Computed values

When antifluorite Mg2Sn (space group Fm-3m) is calculated with DFT (LDA), the volume is 24.6 Å3/atom. Experimentally, it has a volume of 25.80 Å³/atom (diffraction).

When CsCl-type CsI (space group Pm-3m) is calculated with DFT (PBEsol), the elastic tensor component C44 is 7.19 GPa, the ν_VRH is 0.244, the polycrystalline longitudinal sound velocity is 2.228 km/s, the transverse acoustic velocity vT in polycrystalline form is 1.296 km/s and the Debye temperature ΘD from the average sound velocity is 119.5 K. Experiment gives CsI (Pm-3m) a C44 of 6.2 GPa (single crystal, 298 K, adiabatic), a Poisson's ratio of 0.255 (CsCl type, 286 K, Hill average from single-crystal constants, ultrasonic pulse), a longitudinal speed of sound of 2.225 km/s (CsCl type, 286 K, Hill average from single-crystal constants, ultrasonic pulse), a transverse speed of sound of 1.267 km/s (CsCl structure, polycrystal, derived from elastic constants and density, VRH average) and a Debye temperature of 115 K (from elastic constants).

We ran PET-OMAD-S (machine-learned potential) on Na8S3O (space group Pm-3m) and found that its G_Hill is 17.28 GPa, its Young's modulus (Voigt–Reuss–Hill average) is 43.75 GPa, its highest zone-center phonon frequency of the computed cell is 263.5 cm-1, its mixing enthalpy with respect to Fm-3m Na2O and Fm-3m Na2S is 44.25 meV per atom, its ν_VRH is 0.266 and its polycrystalline longitudinal sound velocity is 5.226 km/s.

When Na4MgZn3As4 (space group I-42m) is calculated with DFT (PBEsol), the volume is 20.6 Å3/atom.

We ran DFT (LDA) on D022 VAl3 (space group I4/mmm) (+4.5% uniaxial strain along [110]) (remark: doubtful) and found that its average DOS within approximately ±0.2 eV of the Fermi level is 0.208 states/eV per atom.

When CsF4H2K (space group I422) is calculated with DFT (PBEsol) (remark: doubtful: the cell and its end members may not have kept one structure), the mixing enthalpy with respect to I4/mcm KHF2 and I4/mcm CsHF2 is 23.07 meV per atom.

When L12 Ir3Zr (+1.5% biaxial strain in the (001) plane) is calculated with DFT (PBEsol), the volume is 15.4 Å3/atom. When unstrained Ir3Zr (Pm-3m) is measured, the volume is 15.29 Å³/atom (diffraction).

When AlBaHSi (space group P3m1) is calculated with GW (G₀W₀@PBE), the calculated Eg^dir is 1.643 eV.

We ran DFT (PBE) on Sc3AlN4 (space group I4/mmm) and found that its reciprocal of the direction-averaged inverse hole effective mass is 0.321 m_e.

When AlCNW (space group P3m1) is calculated with PET-MAD-S 1.6 (machine-learned potential), the volume is 11.7 Å3/atom.

We ran DFT (PBEsol) on sylvite (ClK) and found that its incompressibility is 19 GPa. As measured, it has a bulk modulus of 17.4 GPa (ultrasonic).

When TaNbCN (space group P3m1) is calculated with DFT (PBEsol), the volume is 13.3 Å3/atom.